Calculated properties

crystal, symmetry, case, theory, remark, result, experimental value
Pb3ZrTi2O9, Pm, +2% biaxial strain in the (010) plane, PBEsol, -, cell volume per atom 13.5 A^3/atom, -
In₂BSb₃, #44, "ε = +2.4% along [001], all other strain components zero", PBE, -, DOS within ~0.2 eV of EF 0.072 states/eV per atom, -
hexagonal barium titanium oxide, #194, -2% [1-100] uniaxial strain, PET-MAD-S 1.6 (machine-learned potential), -, "elastic strain energy 3.915 meV atom⁻¹; uniaxial stress (+ tensile, − compressive) -4.833 GPa", -
ordered GaP₀.₅Sb₀.₅, #160, "(0001) biaxial strain, ε = +1%", PBE, -, cell volume per atom 25.7 A^3/atom, -
PdNi₃SiGe₃, #6, +1.12% [001]/[010] shear strain, PBEsol, -, DOS within ~0.2 eV of EF 0.307 states/eV per atom; elastic strain energy 0.416 meV atom⁻¹; τ 0.886 GPa, -
ordered CuGa₀.₅Al₀.₅O₂, #10, at a pressure of 10 GPa, HSE06, -, theoretical Eg 3.06 eV, "CuGa0.5Al0.5O2 (alloy, R-3m) at ambient pressure: band gap = 2.84 eV (optical absorption)"
GaBP₂, #160, "(0001) biaxial strain, ε = -4.5%", PBEsol, -, wavenumber of the lowest-lying optical phonon at the Brillouin zone centre (negative if imaginary) 114.9 cm^-1, -
Ni2Cu3Al3, P4mm, at 15 GPa, r²SCAN, -, theoretical Eg 0.00 eV, -
Al2InN3, Immm, -, PBEsol, -, "theoretical direct gap Eg,dir 2.490 eV", -
Ga₂BiCl, #187, -, r²SCAN+rVV10, -, DOS within ~0.2 eV of EF 0.285 states/eV per atom, -
ordered Cd₀.₂₅Mg₀.₇₅O, #6, -, r²SCAN, -, harmonic mean of the directional hole effective masses 1.379 m_e, -
ZnS, P6422, -, PBEsol, -, cell volume per atom 17.4 A^3/atom, "ZnS (10-layer polytype, P63mc): volume = 19.76 Å³/atom (diffraction)"
InBAlAs3, Cm, -, PW91, doubtful: it includes the strain energy of another functional's geometry, formation energy from the elements -0.11 eV/atom, -
ordered Si₀.₂₅Ge₀.₇₅, #115, -, SevenNet-l3i5 (machine-learned potential), -, cell volume per atom 22.8 A^3/atom, -
ordered BaZr₀.₅Ti₀.₅O₃, #123, -, HSE06, -, theoretical Eg 3.75 eV, "BaZr0.5Ti0.5O3 (alloy, Pm-3m): band gap = 3.3 eV (diffuse reflectance)"
Pd₃Cu₃Sn₂, #166, -, MACE-MPA-0 (machine-learned potential), -, elastic constant C11 193.8 GPa; elastic constant C12 105.3 GPa; elastic constant C13 77.00 GPa; elastic constant C33 207.8 GPa; elastic constant C44 19.44 GPa, -
Cd₆S₃SeTe₂, #156, "(11-20) biaxial strain, ε = +1%", Stillinger-Weber (force field), -, cell volume per atom 28.5 A^3/atom, -
CuMnSeTe, #42, -, rev-vdW-DF2, not the ground state, "ρ_calc 6.100 g/cm³; mean nearest-neighbour distance 2.485 Å; a 7.713 Å; b lattice parameter 7.747 Å; unit-cell edge length c 11.85 Å; ⟨dNN⟩ (Mn site, 8-fold coordination) 2.636 Å", -
MoReS₄, #187, -, rev-vdW-DF2, -, DOS within ~0.2 eV of EF 0.569 states/eV per atom; spin polarization around the Fermi energy 11.76 %; maximum local spin moment 0.317 μ_B, -
Sc₂TaVO₈, #82, "(001) biaxial strain, ε = -1%", r²SCAN, -, cell volume per atom 10.6 A^3/atom, -
YSc₂InN₄, #119, "(001) biaxial strain, ε = +2%", PBEsol, -, "theoretical direct gap Eg,dir 0.692 eV", -
SrPbNb₂O₆, #123, -, r²SCAN, -, formation energy from the elements -2.68 eV/atom, -
Ti₂NBr, #187, "(0001) biaxial strain, ε = -2%", PBEsol, -, wavenumber of the lowest-lying optical phonon at the Brillouin zone centre (negative if imaginary) 167.0 cm^-1, -
SrGa₂ZrO₆, #155, -, MACE-MPA-0 (machine-learned potential), without LO-TO splitting, top zone-centre optical mode 708 cm^-1, -
CrAu₄, #87, +1% [100] uniaxial strain, r²SCAN, -, magnetic moment 0.82 μB per atom, -
fluorite cadmium(II) fluoride, #225, -, PBE, -, cell volume per atom 13.8 A^3/atom, volume = 13.03 Å³/atom (diffraction)
ScB₂P₃, #63, -, PBEsol, -, cell volume per atom 13.8 A^3/atom, -
ordered In₀.₅Al₀.₅N, #187, at a pressure of 8 GPa, PBE, -, harmonic mean of the directional hole effective masses 0.601 m_e, -
HfTiN, #31, "(010) biaxial strain, ε = -1.2%", PET-OMAD-S (machine-learned potential), -, cell volume per atom 13.3 A^3/atom, -
HfSeTe, #164, -, PBE+D3(BJ), -, DOS within ~0.2 eV of EF 0.282 states/eV per atom, -
TiPt₂S₂Se₄, -, two-dimensional crystal, PBE, doubtful, E_vac − E_VBM 5.51 eV, -
Sr₂RuSnO₆, #87, "(100) biaxial strain, ε = -1%", BLYP, not the ground state, magnetic moment 0.20 μB per atom, -